DFT results

At the r²SCAN level, diaspore (AlO(OH)) in Pnma shows an electronic permittivity by r2SCAN of 2.92.
At the r²SCAN level, lithium magnesium indium telluride (LiMg<sub>2</sub>InTe<sub>4</sub>) in Pmn2<sub>1</sub> shows an electronic permittivity by r2SCAN of 5.60.
At the r²SCAN level, indium aluminum selenide (InAlSe<sub>3</sub>) in R3m shows an electronic permittivity by r2SCAN of 6.65.
According to r²SCAN, Bi<sub>3</sub>O<sub>4</sub>F in P2/c has an electronic permittivity by r2SCAN of 4.56.
According to r²SCAN, TlBi<sub>3</sub>O<sub>4</sub>Br<sub>4</sub> in Amm2 has an electronic permittivity by r2SCAN of 6.51.
At the r²SCAN level, Li<sub>2</sub>CaSiO<sub>4</sub> in I-42m shows an electronic permittivity by r2SCAN of 2.90.
According to r²SCAN, B2 CsCl has an electronic permittivity by r2SCAN of 2.77. Experimentally, it has an electronic permittivity of 2.6.
According to r²SCAN, CaZnOS in P6<sub>3</sub>mc has an electronic permittivity by r2SCAN of 4.44.
According to r²SCAN, GeNCl in Pca21 has an electronic permittivity by r2SCAN of 3.32.
At the r²SCAN level, lithium aluminum sulfide (LiAlS<sub>2</sub>) in I-42d shows an electronic permittivity by r2SCAN of 4.00.
At the r²SCAN level, silver vanadium oxide (Ag<sub>2</sub>VO<sub>4</sub>) in C2/m shows an electronic permittivity by r2SCAN of 9.70.
At the r²SCAN level, NaLi<sub>2</sub>AsO<sub>4</sub> in I-42m shows an electronic permittivity by r2SCAN of 2.65.
According to r²SCAN, jadeite (NaAlSi<sub>2</sub>O<sub>6</sub>) has an electronic permittivity by r2SCAN of 2.73.
At the r²SCAN level, Rb2HfO3 in C2/m shows an electronic permittivity by r2SCAN of 3.44.
According to r²SCAN, BaSiB<sub>2</sub>O<sub>6</sub> in P1 has an electronic permittivity by r2SCAN of 2.97.
At the r²SCAN level, lithium osmium fluoride (Li<sub>2</sub>OsF<sub>5</sub>) in I422 shows an electronic permittivity by r2SCAN of 2.21.